Calculated properties

DFT (LDA) predicts that Au replacing Mn in manganosite (manganese(II) oxide) (1 in 16) (remark: not the ground state) has a DOS near EF (about ±0.4 eV) of 0.444 states/eV per atom, a DOS spin polarization near EF of 18.87 %, a net μ_spin per cell of 69.61 Bohr magnetons and a maximum spin magnetic moment on a single atom of 4.442 Bohr magnetons. revPBE gives As replacing Si (site 3 of 5) in orthorhombic W4GeSi7 (Amm2, orthorhombic) (1 in 14) a DOS near EF (about ±0.4 eV) of 0.186 states/eV per atom. DFT-PBE gives hexagonal ZrNiAl (P-62m, hexagonal) a DOS near EF (about ±0.4 eV) of 0.594 states/eV per atom. DFT (r2SCAN) predicts that As replacing C (site 2 of 6) in trigonal NbSiC2 (P3m1, trigonal) (1 in 18) has a DOS near EF (about ±0.4 eV) of 0.348 states/eV per atom. DFT (LDA) gives Al substituting for Mo in MoNbTe4 (P-6m2) (1 in 4) a DOS near EF (about ±0.4 eV) of 0.736 states/eV per atom. DFT-PBEsol gives a neutral Ti antisite on the Ag site in hexagonal Sc2AgTiN4 (P-6m2, hexagonal) (32-atom cell) a DOS near EF (about ±0.4 eV) of 0.166 states/eV per atom. DFT (LDA) gives a neutral Ti antisite on the Zr site in cubic Zr3TiC4 (Pm-3m, cubic) (32-atom cell) a DOS near EF (about ±0.4 eV) of 0.170 states/eV per atom. r2SCAN+D3(BJ) gives Sb substituting for S (next to 3 W) in TaWS4 (P-6m2) (6.25% Sb) a DOS near EF (about ±0.4 eV) of 0.497 states/eV per atom. DFT (r2SCAN) gives W replacing Nb in trigonal TaNb2C3 (P-3m1, trigonal) (1 in 8) a DOS near EF (about ±0.4 eV) of 0.328 states/eV per atom. PW91 gives Pd (Fm-3m) (remark: doubtful) a DOS near EF (about ±0.4 eV) of 1.570 states/eV per atom. optB88-vdW predicts that trigonal Ti3Nb3Al2C4 (P-3m1, trigonal) has a DOS near EF (about ±0.4 eV) of 0.315 states/eV per atom. rSCAN predicts that a sheet of WMoTe2S2 has a DOS near EF (about ±0.4 eV) of 0.241 states/eV per atom. DFT-PBE gives tetragonal ScGaAl2P4 (P4/mmm, tetragonal) (under +3% of biaxial strain in the (001) plane) a DOS near EF (about ±0.4 eV) of 0.275 states/eV per atom. DFT-PBEsol gives orthorhombic TiTaAl4 (Imma, orthorhombic) a DOS near EF (about ±0.4 eV) of 0.474 states/eV per atom. RPBE gives Pt replacing Pd in cubic PdCd3 (Pm-3m, cubic) (1 in 8) a DOS near EF (about ±0.4 eV) of 0.311 states/eV per atom. DFT (r2SCAN) gives the neutral N self-interstitial in tetragonal HfZrCN (P4/mmm, tetragonal) (32-atom cell) a DOS near EF (about ±0.4 eV) of 0.214 states/eV per atom. DFT (LDA) gives Ag replacing Pd (site 2 of 3) in tetragonal NiPd (P4mm, tetragonal) (16.7% Ag) a DOS near EF (about ±0.4 eV) of 1.423 states/eV per atom, a net μ_spin per cell of 5.179 Bohr magnetons and a maximum spin magnetic moment on a single atom of 0.717 Bohr magnetons. DFT-PBE predicts that rhombohedral ScTiBiAlO6 (R3, rhombohedral) has a DOS near EF (about ±0.4 eV) of 0.281 states/eV per atom, a DOS spin polarization near EF of 21.25 % and a maximum spin magnetic moment on a single atom of 0.205 Bohr magnetons. optB86b-vdW gives P replacing As in trigonal SrInAl2As (P3m1, trigonal) (1 in 6) a DOS near EF (about ±0.4 eV) of 0.382 states/eV per atom. MS2 gives trigonal NbSi3C4 (P3m1, trigonal) a DOS near EF (about ±0.4 eV) of 0.241 states/eV per atom. r2SCAN+rVV10 predicts that hexagonal ZrCo6Ge6 (P6/mmm, hexagonal) (remark: doubtful: the average over energy may be far from the value at the Fermi level itself, and can even change the other way) has a DOS near EF (about ±0.4 eV) of 0.559 states/eV per atom. DFT-PBEsol gives tetragonal diiron boride (I4/mcm, tetragonal) a DOS near EF (about ±0.4 eV) of 0.879 states/eV per atom, a DOS spin polarization near EF of -5.87 % and a maximum spin magnetic moment on a single atom of 1.676 Bohr magnetons. Measurements on it find an ordered moment of 1.9 μB (tetragonal CuAl2-type, for Fe). DFT-PBEsol predicts that a neutral Ga vacancy (next to 6 Ga and 6 Ge) in rhombohedral Ga3Ge2 (R-3m, rhombohedral) (35-atom cell) has a DOS near EF (about ±0.4 eV) of 0.430 states/eV per atom. revPBE predicts that Zr substituting for Ta in TaCuS2 (P63mc) (1 in 8) has a DOS near EF (about ±0.4 eV) of 0.097 states/eV per atom.